First-principles data

## BaCuO$_{2}$ (Cmcm)
GGA-PBEsol results
V/N: 16.2 Å³ per atom

## WVO4 (I-4m2), started as Imm2
PET-OMat-S (machine-learned potential) results
V/N: 12.7 Å³ per atom

## dolomite-type MgB$_{2}$SnO$_{6}$
GW (G0W0 from PBE) results
computed minimum direct band gap: 5.941 eV

## SrCo2P2 (I4/mmm), +0.8% uniaxial strain along [001]
GGA-PBEsol results
V/N: 15.9 Å³ per atom
measured: unstrained SrCo2P2 (I4/mmm): volume = 16.71 Å³/atom (diffraction)

## Nb$_{3}$Al$_{5}$ (Pmmm), +0.75% isotropic strain within the (001) plane
PET-OMat-S (machine-learned potential) results
V/N: 16.6 Å³ per atom

## TaWO$_{4}$ (P-42$_{1}$m), ε_[100] = +3%, uniaxial
LAK results
near-Fermi-level density of states (DOS, window half-width ≈ 0.4 eV): 0.343 states/eV per atom

## α-GeSe (Pnma)
GW (G0W0 from PBE) results
computed band gap: 0.93 eV
measured: band gap = 1.0 eV (single crystal, optical absorption)

## SnGeSi (P3m1), ε_[0001] = +2.4%, uniaxial
revPBE results
near-Fermi-level density of states (DOS, window half-width ≈ 0.2 eV): 0.036 states/eV per atom

## MnRhGe (P-62m), -2% uniaxial strain along [1-100]
SevenNet-l3i5 (machine-learned potential) results
V/N: 14.9 Å³ per atom
measured: unstrained MnRhGe (Ima2): volume = 14.71 Å³/atom (diffraction)

## WSTe (R3m), R3m-ordered, unlike-pair fraction 55%
HSE06+D3(BJ) results
remark: doubtful: it includes the strain energy of another functional's geometry
ΔE relative to the R3m ordered structure (40% unlike pairs): -5.248 meV/atom

## ScSnSbS4, sheet
HSE results
computed minimum direct band gap: 1.273 eV

## MgW (Cmmm), +1.5% (001) biaxial strain, out-of-plane dimension fixed
PET-OMAD-S (machine-learned potential) results
lowest optical phonon frequency at Γ (imaginary shown as negative): 98.44 cm⁻¹

## Si$_{7}$C (P-43m), under +3.6% shear between [110] and [001]
GFN1-xTB (tight binding) results
near-Fermi-level density of states (DOS, window half-width ≈ 0.2 eV): 0.152 states/eV per atom
energy difference ΔE with respect to the unstrained lattice: 5.094 meV/atom
shear stress σ$_{s}$: 2.355 GPa

## ScAlN$_{2}$ (P4/mmm)
HSE03 results
computed minimum direct band gap: 1.602 eV

## NiCuIn$_{3}$ (P3m1), ε_[1-100] = -0.5%, uniaxial
GGA-PBEsol results
⟨ε$_{⊥}$⟩: 0.158 %

## Zn$_{2}$SbBr (P3m1), ε_[1-100] = +2%, uniaxial
PBE+D3(BJ) results
V/N: 28.9 Å³ per atom

## LiPt$_{2}$Ge (Fm-3m)
rev-vdW-DF2 results
V/N: 14.1 Å³ per atom

## L10 NiPt (P4/mmm), in the ferromagnetic phase
r²SCAN results
remark: doubtful: it includes the strain energy of another functional's geometry
E$_{f}$: -0.13 eV atom⁻¹
measured: Pt0.5Ni0.5 (alloy, Fm-3m): formation enthalpy = -9.264 kJ/mol (298 K, solid solution, from solid Pt and Ni)

## V$_{3}$Mn$_{3}$Pb$_{2}$ (Pm)
MACE-MPA-0 (machine-learned potential) results
bulk modulus K: 82 GPa

## EuBi$_{3}$ (P4/mmm), +0.75% isotropic strain within the (001) plane
r²SCAN results
computed band gap: 0.00 eV

## Li$_{8}$SrCaB$_{4}$O$_{12}$ (P2/m)
MACE-MPA-0 (machine-learned potential) results
V/N: 10.7 Å³ per atom

## TaVS$_{5}$ (Amm2)
GGA-PBE results
near-Fermi-level density of states (DOS, window half-width ≈ 0.2 eV): 0.619 states/eV per atom
spin polarization around the Fermi energy: 39.47 %
max. atomic spin moment m$_{s}$: 1.050 Bohr magnetons

## B$_{3}$AsSb$_{2}$ (P3m1)
GGA-PBEsol results
crystallographic density D$_{x}$: 5.934 g/cc
average nearest-neighbor distance ⟨d$_{NN}$⟩: 2.165 angstrom
unit cell dimension a: 3.576 angstrom
cell length c: 17.73 angstrom
⟨d⟩ from the B site to its 4 NNs: 2.199 angstrom

## ZnSe
HSE06@PBE results
computed band gap: 2.36 eV
measured: band gap = 2.7 eV (bulk)

## AuPb$_{2}$Sn$_{2}$ (Ccc2), -1% isotropic strain within the (001) plane
GGA-PBEsol results
V/N: 26.4 Å³ per atom

## tetrataenite (NiFe), ε_[100] = +0.5%, uniaxial
GGA-PBEsol results
near-Fermi-level density of states (DOS, window half-width ≈ 0.2 eV): 0.645 states/eV per atom
average v$_{F}$: 4.549 10⁵ m/s
spin polarization around the Fermi energy: -32.68 %
max. atomic spin moment m$_{s}$: 2.542 Bohr magnetons
measured: unstrained Fe0.5Ni0.5 (alloy, Fm-3m): ordered moment = 2.54 μB (single crystal, for Fe, 300 K, disordered, neutron scattering)

## B20 RuGe (P213), -0.75% biaxial strain in the (001) plane
MACE-MPA-0+D3(BJ) (machine-learned potential) results
V/N: 14.1 Å³ per atom

## GeSi3O8 (C2/m), -1.6% biaxial strain in the (001) plane
GGA-PBEsol results
unit cell dimension a: 8.357 angstrom
lattice parameter b: 5.380 angstrom
cell length c: 4.326 angstrom
crystallographic density D$_{x}$: 4.864 g/cc
average nearest-neighbor distance ⟨d$_{NN}$⟩: 1.763 angstrom
d$_{min}$(O–first shell): 1.748 angstrom

## Sb$_{2}$Te$_{3}$, two-dimensional (2D) nanosheet
GGA-PBEsol results
E$_{vac}$ − E$_{VBM}$: 4.86 eV

## TiSn3S4Se4 (P3m1)
PET-OMAD-S+D3(BJ) (machine-learned potential) results
lowest optical phonon frequency at Γ (imaginary shown as negative): 20.63 cm⁻¹

## W$_{3}$MoS$_{8}$ (P-6m2), +2.25% isotropic strain within the (0001) plane
GFN1-xTB (tight binding) results
directionally averaged hole effective mass (harmonic mean): 0.634 m0
energy difference ΔE with respect to the unstrained lattice: 11.84 meV/atom
average in-plane stress (tensile positive): 4.726 GPa

## Co$_{6}$Zn$_{2}$BN (P4/mmm)
r²SCAN results
near-Fermi-level density of states (DOS, window half-width ≈ 0.2 eV): 0.498 states/eV per atom
spin polarization around the Fermi energy: -48.89 %
max. atomic spin moment m$_{s}$: 1.479 Bohr magnetons